Computed values

r2SCAN gives LuRu2GeSi in I4mm, no. 107 (using the LaRu2GeSi cell parameters) a DOS within ~0.2 eV of EF of 0.494 states/eV per atom.
PBEsol predicts that LuBiO4 in P2/c, no. 13 (remark: doubtful) has a calculated bandgap energy of 0.44 eV.
PBEsol predicts that BiAsO4 (bismuth arsenate) in I41/amd, no. 141 has an elastic constant C33 of 282.1 GPa, an elastic constant C44 of 34.53 GPa, a median ħω of optical transitions of 6.816 eV, a Voigt-Reuss-Hill Poisson ratio ν_VRH of 0.362, a longitudinal wave velocity of the polycrystalline aggregate of 4.966 km/s and a transverse elastic wave velocity in the polycrystal of 2.311 km/s.
MACE-MPA-0 (machine-learned potential) predicts that CdHg4SeTe4 in Imm2, no. 44 (-2% biaxial strain parallel to (001)) has a strain energy of 3.352 meV atom⁻¹ and a ⟨σ∥⟩ (tension positive) of -0.756 GPa.
PET-OMat-S (machine-learned potential) gives Ti4TaCrGe4 in P3m1, no. 156 a mean atomic volume of 18.4 Å³ per atom.
PET-MAD-S 1.6 (machine-learned potential) predicts that RuCu3Al3 in R3m has a B0 of 123 GPa.
HSE06 gives Sn4PbSi3 in Amm2, no. 38 (using the Sn4GeSi3 cell parameters) a calculated bandgap energy of 0.00 eV.
SevenNet-0 (machine-learned potential) gives TiSiC2 in R3m, no. 160 a formation enthalpy of -0.25 eV/atom.
PBEsol predicts that wurtzite gallium phosphide in P63mc, no. 186 ([1-100]–[0001] shear strain: +1.5%) has a calculated Eg (direct) of 1.287 eV. As measured, GaP (wurtzite, P63mc) has a band gap of 2.13 eV (nanostructure, 4 K).
r2SCAN predicts that CuZnO2 in P3m1 (+2% uniaxial strain along [1-100]) has a calculated bandgap energy of 0.00 eV.
MACE-MPA-0 (machine-learned potential) predicts that RbKLi2Cd2Te4 in C222 has a lowest Γ-point phonon frequency excluding acoustic modes (imaginary reported as negative) of 28.33 cm⁻¹.
HSE06+D3 predicts that C4H10Cl2N10Zn in C2/c, no. 15 (+3.6% biaxial strain parallel to (001), zero out-of-plane strain) has a calculated Eg (direct) of 5.738 eV, a strain energy of 1.645 meV atom⁻¹ and a ⟨σ∥⟩ (tension positive) of 0.795 GPa.